Compound, Symmetry, Case, Method, Remark, Result, experimental value
Mg2AgGaSe4, I-42m, -, DFT (r2SCAN), -, ΔE_f -1.00 eV per atom, -
AuAl2, -, "thin (311)-oriented layer, around 13 angstroms thick, outermost aluminum swapped out for indium", DFT (r2SCAN), -, average DOS within approximately ±0.2 eV of the Fermi level 0.439 states/eV per atom, -
Ca2Rh4Sn3Sb, C222, -, hybrid DFT (HSE06), -, average DOS within approximately ±0.4 eV of the Fermi level 0.379 states/eV per atom, -
Pd5Au2Sb, C2/m, "neutral vacancy on the Sb sublattice, 32-atom supercell, referenced to the pure elements", hybrid DFT (HSE06), doubtful: it includes the strain energy of another functional's geometry, E_form 3.42 eV, -
SrPd2GaSi, P4/nmm, -, HSE03, -, average DOS within approximately ±0.2 eV of the Fermi level 0.523 states/eV per atom, -
RbO4I, I4_1/a, -, hybrid DFT (HSE06), doubtful: two programs disagree under PBEsol, computed direct band gap 4.741 eV, -
hexagonal ZrO, P-62m, "substitutional Pt impurity at the Zr site (3-fold site), 16.7% Pt doping", DFT-PBEsol, -, average DOS within approximately ±0.4 eV of the Fermi level 0.447 states/eV per atom, -
Pb3Se2Te, P2/m, "(110) surface plane, d_slab = 3.8 Å", PET-OMAD-S (machine-learned potential), -, surface energy 0.48 J m⁻², -
Ca6Zn5Sn, Immm, -, DFT-PBEsol, -, lowest zone-center optical phonon frequency (negative if imaginary) 46.36 cm^-1, -
CaMgAg5, I-4m2, "(100) surface plane, d_slab = 10.6 Å", DFT-PBEsol, -, electron work function 4.08 eV, -
Sb2AsS2, C2/m, "substitutional Sn impurity at the As site, 1 out of 6", HSE06+D3(BJ), -, computed width of the largest electronic gap close to E_F 0.394 eV; computed electronic gap between occupied and empty levels 0.000 eV, -
HfTaGe, I4/mmm, "(100) surface, 7.7 Å film", r2SCAN+D3(BJ)-ATM, -, electron work function 4.26 eV, -
TaSe2, C2/m, -, rVV10, -, B_0 44 GPa, TaSe2 (phase not stated): bulk modulus 44 GPa
Ti3PtSi4, Pm, "neutral vacancy on the Pt sublattice, supercell size: 32 atoms", DFT (r2SCAN), -, average outward displacement of the defect's nearest neighbors -0.152 Å; largest displacement of a host atom 0.564 Å, -
Pd2Al, Pnma, "(001) surface plane, d_slab = 11.7 Å", HSE03, doubtful: it includes the strain energy of another functional's geometry, surface energy 1.71 J m⁻², -
trirutile-type MgTa2O6, -, -, hybrid DFT (HSE06), -, computed width of the largest electronic gap close to E_F 4.373 eV; computed electronic gap between occupied and empty levels 4.373 eV, band gap 4.28 eV (absorption edge in optical transmission)
ReO3-type ScF3, -, "substitutional Pb impurity at the Sc site, 1 out of 8", hybrid DFT (HSE06), -, computed width of the largest electronic gap close to E_F 3.623 eV; computed electronic gap between occupied and empty levels 0.988 eV; total spin magnetic moment of the cell 1 μB; max. atomic spin moment m_s 0.286 μB, -
Sr3BiO6, R-3, "Sn substituting for Bi (site 2 of 2), 1 in 4", DFT-PBEsol, -, substitution energy E_sub -0.31 eV, -
Ba4PdAu, C2/c, -, DFT (r2SCAN), -, unit-cell parameter a 9.456 Å; cell parameter along the b axis 18.61 Å; lattice parameter c 8.019 Å; mass density 4.955 g/cm^3; mean nearest-neighbour (NN) spacing 3.167 Å; angle between the a and c axes of the conventional cell 125.9 degrees, -
SrPtAl6, P4/mmm, "neutral Sr interstitial, 32-atom cell, from the pure elements", PET-OMat-S (machine-learned potential), -, E_form 2.22 eV, -
CaLaRh2, P4/mmm, "neutral Rh-on-La antisite, 32-atom cell, from the pure elements", vdW-DF-cx, doubtful: it includes the strain energy of another functional's geometry, E_form 3.10 eV, -
YSc2AlC, P4/mmm, "neutral Al interstitial, 30-atom supercell, referenced to the pure elements", WC, doubtful: it includes the strain energy of another functional's geometry, E_form 0.85 eV, -
pyrite-type PdSe2, -, "(010) surface plane, d_slab = 9.0 Å", optB88-vdW, doubtful: it includes the strain energy of another functional's geometry, surface energy 0.34 J m⁻², -
Ag2TlAlS4, I-4, -, PBEsol+D3(BJ), doubtful: it includes the strain energy of another functional's geometry, ΔE_f -0.47 eV per atom, -